Calculated properties

| compound | space group | system | method | computed electronic band gap [eV] | observed |
|---|---|---|---|---|---|
| D019 Ni3In | - | - | PBEsol+DMFT | 0.00 | band gap 0 eV (a metal, no gap) |
| L21 TbPd2Sn(110) surface | - | t_film = 4.7 Å | HSE | 0.00 | - |
| Bi1 Sb1 Te3 | - | two-dimensional crystal | HSE06@PBE | 1.14 | - |
| Sr2CaAg6 | - | (10-10) film, about 7 Å thick ({11-20} on the underlying hexagonal axes), with Au for the outermost Ag | HSEsol | 0.00 | - |
| ordered Ga0.2Al0.8P0.2Sb0.8 | Imm2, No. 44 | - | TASK | 1.24 | - |
| Mn2Fe3Co2 | - | (110) film, about 11 Å thick (on the ordered crystal's own axes) | HSE | 0.00 | - |
| Au2 In3 Pt1 Y3 | P-62m, No. 189 | - | HSE | 0.00 | - |
| Mo3PtS4Te4 | R3m | - | HSE | 0.00 | - |
| ordered Hf0.6Ti0.4C(010) surface | Immm, No. 71 | t_film = 4.5 Å | GGA-PBEsol | 0.00 | - |
| Cs2 F6 Hg1 | Fm-3m, No. 225 | - | HSE | 0.00 | - |
| In2 Ir2 Sr1 | Fmmm, No. 69 | - | GGA-PBEsol | 0.00 | - |
| wurtzite-derived Mg2SbN3(110) surface | - | t_film = 15.4 Å | r²SCAN | 1.57 | - |
| ZnCdHg2S3Se | Pm | - | mBEEF | 0.60 | - |
| Au2 In1 Y1(11-20) surface | P6_3/mmc, No. 194 | t_film = 9.4 Å | r²SCAN | 0.00 | - |
| Au1 Nb1 Zr2(110) surface | P4/mmm, No. 123 | t_film = 9.7 Å | HSE03 | 0.00 | - |
| Cl1 I1 Zr1 | C2/m, No. 12 | two-dimensional crystal, 2L | HSE06+D3 | 1.21 | - |
| ordered Cd0.8Zn0.2S0.8Se0.2(010) surface | Imm2, No. 44 | t_film = 8.1 Å | GGA-PBEsol | 1.55 | - |
| B1 Cr1 W1(100) surface | Pnma, No. 62 | t_film = 8.8 Å | HSE | 0.00 | - |
| GeSiC2 | Ama2 | - | HSE | 0.00 | - |
| In1 Pt5(100) surface | C2/m, No. 12 | t_film = 9.2 Å | vdW-DF-cx | 0.00 | - |
| Fe2 La1 Si1(11-20) surface | R3m, No. 160 | t_film = 5.9 Å | HSE | 0.00 | - |
| tetragonal CrB | - | - | GGA-PBEsol | 0.00 | CrB (orthorhombic, Bf type, Cmcm): band gap 0 eV (metallic, no gap) |
| Co2 Pt1 W1(100) surface | I-4m2, No. 119 | t_film = 7.3 Å | PBEsol+DMFT | 0.00 | - |
| K2 Pd3 Te4 | Fmmm, No. 69 | - | HISS | 0.89 | - |
| Nb5 Ni9 Ti1 | Cm, No. 8 | - | HSE | 0.00 | - |
| Ti4AlC2S | P-6m2 | (11-20) surface, 6.2 Å film | HISS | 0.00 | - |
| MgYZn | P-62m | (10-10) surface, 19.3 Å film | vdW-DF-cx | 0.00 | - |
| CaHg2 | P6/mmm | (11-20) surface, 4.9 Å film | HSEsol | 0.00 | - |
| ordered CuSn0.5Ge0.5O3 | Pmm2, No. 25 | - | HSE06+D3(BJ) | 0.00 | - |
| Se2 Sn1 Zn1 | P6_3mc, No. 186 | - | HISS | 1.22 | - |
| Lu1 O4 Y1(010) surface | Cm, No. 8 | t_film = 3.6 Å | r2SCAN+D3(BJ)-ATM | 3.32 | - |
| Ag2 Ge1 Hg1 Se4(100) surface | I-42m, No. 121 | t_film = 14.7 Å | GGA-PBEsol | 0.53 | - |